DFT results

Calculations on CdIn2GeN4 in I-42m (on the lattice of ZnIn2GeN4) with HISS+SOC yield a calculated smallest direct gap of 2.265 eV.

Calculations on wolframite-type WMgO4 in P2/c, #13 with HSE06+BSE yield a binding energy of the lowest direct exciton of 1.067 eV, an energy of the lowest bright exciton of 4.032 eV and a refractive index at 589 nm with excitons of 2.194. As measured, it has a refractive index of 1.988 (at 633 nm, least principal value, prism coupler).

Calculations on Mn2CuAs2O8 in P-1, #2 (at the lattice parameters of CuZn2As2O8) with HSE06 yield a magnetic moment of 0.85 μB per atom.

Calculations on Al5P3BiSb in R3m, #160 (under +5.4% shear between [1-100] and [0001]) with AM05 yield a density of states within about 0.2 eV of the Fermi level of 0.078 states/eV per atom.